GaO₆Y₃ (space group Cmc2₁) by r2SCAN+rVV10 -> calculated bandgap 4.33 eV; vs experimental value: band gap 5.49 eV (powder, UV-visible absorption)
RuSc₂Si₂ (space group C2/m) by DFT (PBEsol) -> calculated bandgap 0.00 eV
Al₆MgO₁₀ (space group Cm) by DD-RSH-CAM -> calculated bandgap 7.68 eV
GaInMgTe₄ (space group I-4) by hybrid DFT (HSE06) -> calculated bandgap 2.14 eV
FLaSe (space group P6₃/mmc) by hybrid DFT (HSE06) -> calculated bandgap 2.62 eV; vs experimental value: band gap 2.81 eV (powder, diffuse reflectance)
Ag₂BeS₄Sn (space group I-4) by DD-RSH-CAM with spin-orbit coupling -> calculated bandgap 2.52 eV
Li2Mn2(PO4)3 (space group P-1) by r2SCAN+U -> calculated bandgap 1.33 eV
ScSrTe₄Y (space group Pnma) by HSE06+D3 -> calculated bandgap 1.05 eV
GeS₄Si (space group I-4) by hybrid DFT (HSE06) -> calculated bandgap 3.57 eV
F₆HfRb₂ (space group P-3m1) by DD-RSH-CAM with spin-orbit coupling -> calculated bandgap 13.76 eV
Bi₂CdO₄ (space group P-1) by hybrid DFT (HSE06) -> calculated bandgap 3.46 eV
GaInTe₃ (space group Cc) by HSE06+D3 -> calculated bandgap 1.30 eV
C₅HfZr₄ (space group I4/mmm) by DFT (PBEsol) -> calculated bandgap 0.00 eV
InTi₂Zn (space group P4/mmm) by DFT (r2SCAN) -> calculated bandgap 0.00 eV
wolframite-type InNbO₄ by HSEsol -> calculated bandgap 4.90 eV
HgMgO₂ (space group R-3m) by DD-RSH-CAM with spin-orbit coupling -> calculated bandgap 4.19 eV
BiNa₃O₄ (space group P2/c) by hybrid DFT (HSE06) -> calculated bandgap 2.62 eV; vs experimental value: band gap 2.61 eV (monoclinic, powder)
La2AlCrO6 (space group P21/c) by hybrid DFT (HSE06) -> calculated bandgap 4.43 eV
NbO₄Si (space group I4₁/a) by hybrid DFT (HSE06) -> calculated bandgap 2.94 eV
AlCdSbTe (space group R3m) by HSE06+D3 -> calculated bandgap 2.01 eV
CrVO4-type InO₄V by evGW0 -> calculated bandgap 5.82 eV
Ga₂N₄Sr₃ (space group Pnna) by evGW0 -> calculated bandgap 3.14 eV
CdS₄SnTl₂ (space group I-42m) by hybrid DFT (HSE06) -> calculated bandgap 1.45 eV
Ag₃Ca₃F₁₈InLa₂ (space group P3) by PBE0 -> calculated bandgap 5.27 eV